Simulation summary

HSE06 predicts that tin dioxide (C2/m) has a calculated energy band gap of 3.09 eV. As measured, SnO2 (rutile, P42/mnm) has a band gap of 3.8 eV (powder, UV-vis-NIR diffuse reflectance).